Computed values

Within EV93, Li2GeSe3 [Imm2, no. 44] is found to have a calculated energy gap of 1.01 eV.

Within r2SCANh, Zn3Hg2S4Se [I-4m2, no. 119] is found to have a calculated energy gap of 1.24 eV.

Within PET-OMat-S (machine-learned potential), TaCo5Al4 [P4/mmm] (remark: without LO-TO splitting) is found to have a highest Γ-point phonon frequency of 394 cm-1.

Within GGA-PBEsol, Rb2Li2SeTe [P4mm, no. 99] is found to have an enthalpy of formation of -1.12 eV atom⁻¹.

Within optPBE-vdW, CoIrPt4Al8 [C2/m, no. 12] (under biaxial strain of -2.4% in the (010) plane, other dimensions fixed) is found to have a DOS within ~0.4 eV of EF of 0.185 states/eV per atom.

DyPtPb [F-43m] (on the lattice of DyAuPb) was studied in GGA-PBEsol, where its total magnetic moment per atom equals 1.63 Bohr magnetons per atom.

When InSe (phase not stated) is measured, the formation enthalpy is -120 kJ/mol, or -0.622 eV/atom. Within r2SCAN+SOC, monoclinic InSe (remark: doubtful: it includes the strain energy of another functional's geometry) is found to have an enthalpy of formation of -0.64 eV atom⁻¹.

Within GGA-PBEsol, Mn3Fe3Pt2Ni2 [P4mm, no. 99] is found to have a cell volume per atom of 12.2 Å3/atom.

Within PET-OMat-S (machine-learned potential), CoNi5 [Cmmm, no. 65] is found to have a cell volume per atom of 10.8 Å3/atom.

When unstrained GaTe (C2/m) is measured, the volume is 29.94 Å³/atom (diffraction). rocksalt GaTe [Fm-3m, no. 225] (ε_[001] = +1.5%, uniaxial) was studied in rSCAN, where its cell volume per atom equals 25.2 Å3/atom.

Experimentally, PbSnO3 (Fd-3m) has a volume of 15.39 Å³/atom (diffraction). PbSnO3 [Fd-3m, no. 227] was studied in r2SCAN+rVV10, where its cell volume per atom equals 14.9 Å3/atom.

Within r2SCAN+D3(BJ), ReSeTe [P63mc, no. 186] is found to have an enthalpy of formation of 0.04 eV atom⁻¹.

Within r²SCAN, molysite (FeCl3) (remark: not the ground state) is found to have a calculated energy gap of 1.19 eV.

Within GGA-PBEsol, TaRh [P4/mmm, no. 123] is found to have an enthalpy of formation of -0.48 eV atom⁻¹.

B5NPAs3 [Imm2, no. 44] was studied in GGA-PBEsol, where its enthalpy of formation equals -0.01 eV atom⁻¹.

Within TASK, CaF2 [Fm-3m] (-1% uniaxial strain along [111]) is found to have a harmonic average of the effective mass of holes over crystal directions of 2.129 m_e.